Computed values

According to revPBE, L10 PtZn (space group P4/mmm) (-0.5% biaxial strain in the (001) plane) has a calculated Eg of 0.0 eV.
According to PBE0@PBE, HSeY (space group P-6m2) (+1.5% biaxial strain in the (0001) plane, other dimensions held) has a calculated Eg of 2.8 eV.
At the r2SCAN0 level, CdMnS2 (space group Cm) shows a maximum site-projected spin moment of 4.466 Bohr magnetons.
At the rev-vdW-DF2 level, Ge2S3Sb2Se2 (space group P3m1) (remark: doubtful: the gap is so narrow that the bands may be inverted) shows an electron effective mass m* of 0.19 m0.
When MnO3Ti (R-3) is measured, the volume is 10.89 Å³/atom (diffraction). At the PET-OMat-S (machine-learned potential) level, MnO3Ti-II (remark: not the ground state) shows a volume per atom of 11 Å³/atom.
At the r²SCAN level, Al4SeS3 (space group Pm) shows a lowest zone-centre optic mode frequency (negative when imaginary) of 73.57 cm^-1.
According to GGA-PBE, AlCaCdSi2 (space group P3m1) has a formation energy per atom of -0.1 eV/atom.
According to PET-OMAD-S (machine-learned potential), Ga6InSb7 (space group R3m) has a volume per atom of 29 Å³/atom.
At the GGA-PBE level, MnNi6Pt (space group P4/mmm) (at 10 GPa) shows a relative volume change of -4.796 %.
At the WC level, Si3Ge2Sn (space group P3m1) (+1% biaxial strain in the (0001) plane, other dimensions held) shows an energy relative to the unstrained structure of 2.536 meV/atom and a ⟨σ∥⟩ (tension positive) of 1.728 GPa.
According to GGA-PBE, ClH2LiO (space group Cmcm) (+1.5% biaxial strain in the (100) plane, other dimensions held) has a calculated Eg (direct) of 5.272 eV.
According to LAK, Li2MnO8V3 (space group R3m) has a calculated Eg of 0.5 eV.
According to AM05, InP (space group P-6m2) has a density of states N(E) averaged over approximately EF ± 0.2 eV of 0.493 states/eV per atom and an average band velocity magnitude at EF of 8.466 10⁵ m/s.
According to PET-MAD-S 1.6 (machine-learned potential), Mo3N4W (space group Cmce) (remark: doubtful: the cells may differ in a second way, such as a distortion that only some of them made, so their differences needn't come from the stated change) has a volume per atom of 10 Å³/atom.
According to EAM (force field), B2 MoW (space group Pm-3m) (+1.5% biaxial strain in the (001) plane) (remark: without LO-TO splitting) has a highest optical phonon frequency at Γ of 190 cm^-1.
According to HSE03, Ge2SiSn (space group P-4m2) (remark: doubtful: the step to a band edge, which was taken from another method's bands, may not hold here) has a calculated Eg (direct) of 0.549 eV.